DFT results

Ba2Sc2Ag2S4TeSe (Amm2)
functional: r2SCAN
volume: 25 Å³ per atom

Co4Ni4AsP3 (I4mm)
functional: HSE06
energy of formation: -0.3 eV per atom

TiNbGaAl (Pmmm), +1% biaxial strain in the (100) plane
functional: HSE06
volume: 16 Å³ per atom

PdCo<sub>2</sub>FeN (P4/mmm), under +3.38% shear between [110] and [001]
functional: optB86b-vdW
net moment: 1.2 μB per atom

MgMnO2 (P4/mmm)
functional: r2SCAN+rVV10
remark: not the ground state
largest spin moment on one atom: 4.371 μB

LuNi2B2C (I4/mmm)
functional: LDA
density of states within about 0.2 eV of the Fermi level: 0.492 states/eV per atom

Zn<sub>2</sub>CaSSe<sub>2</sub> (I-4m2)
functional: mBEEF
calculated band gap: 2.4 eV

Pd<sub>2</sub>CaP<sub>4</sub> (I4/mmm), lattice fixed to that of BaPd<sub>2</sub>P<sub>4</sub>
functional: WC
density of states within about 0.2 eV of the Fermi level: 0.277 states/eV per atom

Al<sub>2</sub>Ag<sub>2</sub>SSe<sub>3</sub> (C2)
functional: r2SCAN+rVV10+SOC
mean electron mass: 0.19 electron masses

VGeBi (I4mm)
functional: PET-OMAD-S (machine-learned potential)
energy of formation: 0.2 eV per atom

AuPt<sub>6</sub>As (Fm-3m)
functional: HSE06
lowest optical phonon at the zone centre (negative if imaginary): -126.2 cm⁻¹

molybdenum mononitride (P6<sub>3</sub>/mmc), biaxially strained by +1.2% in the (10-10) plane
functional: PBEsol
density of states within about 0.2 eV of the Fermi level: 0.387 states/eV per atom
energy relative to the unstrained cell: 7.076 meV/atom
mean in-plane stress, positive in tension: 9.397 GPa

Fe<sub>3</sub>N<sub>2</sub> (I4/mmm), under uniaxial strain of -0.75% in the [100] direction
functional: BEEF-vdW
remark: not the ground state
net moment: 0.0 μB per atom

Cd2Hg3Te5 (R3m)
functional: N12
energy of formation: -0.2 eV per atom

Pt<sub>3</sub>Ti<sub>5</sub> (P4/mmm)
functional: PBEsol
elastic constant C33: 234.3 GPa
elastic constant C44: 78.24 GPa
Poisson's ratio (Hill average): 0.376

Pt<sub>2</sub>S<sub>2</sub>SeTe (Pm), under +1.5% shear between [010] and [100]
functional: r2SCAN+D3(BJ)
density of states within about 0.2 eV of the Fermi level: 0.177 states/eV per atom
energy relative to the unstrained cell: 0.534 meV/atom
shear stress: 0.543 GPa

Ag<sub>2</sub>Ti (I4/mmm)
functional: PBEsol
net moment: 0.1 μB per atom

MgPb2Sn2Te5 (Imm2)
functional: PBEsol
energy of formation: -0.4 eV per atom

Bi4Se3 (R-3m)
functional: GFN1-xTB (tight binding)
remark: without LO-TO splitting
top optical phonon: 209 cm⁻¹

Hf<sub>2</sub>GeSb<sub>3</sub> (P-4m2)
functional: mBEEF
volume: 21 Å³ per atom

NbZnF<sub>6</sub> (P312), 20 GPa
functional: SevenNet-l3i5 (machine-learned potential)
remark: without LO-TO splitting
top optical phonon: 660 cm⁻¹

Zr<sub>3</sub>Se<sub>2</sub> (I4/mmm)
functional: rVV10
volume: 23 Å³ per atom

Ti<sub>3</sub>La<sub>4</sub>O<sub>12</sub> (R-3), biaxially strained by +2.4% in the (11-20) plane
functional: r2SCAN+rVV10+SOC
volume: 13 Å³ per atom
experiment: unstrained Ti3La4O12 (R-3): volume = 12.33 Å³/atom (diffraction)

CsLi2SbBr6 (R-3)
functional: r2SCAN+D3(BJ)
hole mass (harmonic mean over directions): 2.974 m_e

GaAlInScN<sub>4</sub> (Cm)
functional: RPA@r2SCAN
energy of formation: -0.8 eV per atom

AgYSSe (Cmm2), under uniaxial strain of +1.5% in the [010] direction
functional: PBEsol
lowest optical phonon at the zone centre (negative if imaginary): 40.14 cm⁻¹

tetragonal strontium acetylide (I4/mmm), biaxially strained by -2.4% in the (110) plane
functional: SevenNet-l3i5 (machine-learned potential)
volume: 19 Å³ per atom
experiment: unstrained SrC2 (I4/mmm): volume = 19.09 Å³/atom (diffraction)

CsMgBeBr5 (P1)
functional: HSE06
lowest optical phonon at the zone centre (negative if imaginary): 24.79 cm⁻¹

CaInAlTe4 (P4/nbm)
functional: MACE-MPA-0 (machine-learned potential)
energy of formation: -0.8 eV per atom

CaSr<sub>3</sub>S<sub>3</sub>O (Amm2)
functional: r2SCAN+D3(BJ)-ATM
energy of formation: -2.6 eV per atom

mercuric peroxide (Pa-3)
functional: MACE-MPA-0 (machine-learned potential)
volume: 15 Å³ per atom
experiment: HgO2 (Pbca): volume = 14.62 Å³/atom (diffraction)

RuLaBa<sub>2</sub>O<sub>6</sub> (P-1), biaxially strained by +0.5% in the (100) plane
functional: r2SCAN+rVV10
remark: not the ground state
volume: 16 Å³ per atom
experiment: unstrained RuLaBa2O6 (P-1): volume = 15.59 Å³/atom (diffraction)